Computed values

Within PBEsol, ZnBi2SiO6 [R3] is found to have a direction-averaged hole mass m_h (harmonic mean) of 1.329 m_0.

beta-GeBr4 (+3% (001) biaxial strain) was studied in LDA, where its cell volume per atom equals 32 Å^3/atom. Measurements on unstrained GeBr4 (P21/c) find a volume of 34.68 Å³/atom (93 K, diffraction).

Within PET-OMat-S+D3(BJ) (machine-learned potential), monoclinic Ga3AlP3As [Cm] (+3% (001) biaxial strain) is found to have a total energy per atom referenced to zero strain of 16.43 meV per atom and a mean biaxial stress (tension positive) of 4.084 GPa.

wurtzite InP [P63mc] was studied in PBE, where its K_0 equals 60 GPa. In the lab, InP (F-43m) shows a bulk modulus of 72.9 GPa.

cubic Cd2Sb2O7 [Fd-3m] was studied in PBE, where its calculated smallest direct gap equals 0.506 eV.

Within PBE, cubic ordered Mg0.75Zn0.25O [Pm-3m] is found to have a K_0 of 154 GPa.

Within MACE-MPA-0 (machine-learned potential), rhombohedral Cd3Tl [R-3m] is found to have a K_0 of 27 GPa.

tetragonal BaCaSn2O6 [P4/mmm] was studied in PBEsol+D3(BJ) (remark: doubtful: it includes the strain energy of another functional's geometry), where its enthalpy of formation equals -2.4 eV atom⁻¹.

rhombohedral Pb7S4Se3 [R-3m] (+2.25% strain along [0001], no Poisson relaxation) was studied in PET-OMat-S (machine-learned potential), where its total energy per atom referenced to zero strain equals 2.942 meV per atom and its axial stress under uniaxial loading (tensile positive) equals 1.498 GPa.

Within PBE, zinc-blende AlSb is found to have a cell volume per atom of 30 Å^3/atom. As measured, AlSb (F-43m) has a volume of 28.86 Å³/atom (diffraction).

rhombohedral Zr3Si3N8 [R-3m] was studied in PBEsol, where its cell volume per atom equals 11 Å^3/atom.

Within HSE06@PBE, monoclinic ordered Si0.5Ge2.5N4 [Pm] (-2% (010) biaxial strain) is found to have a calculated smallest direct gap of 4.408 eV.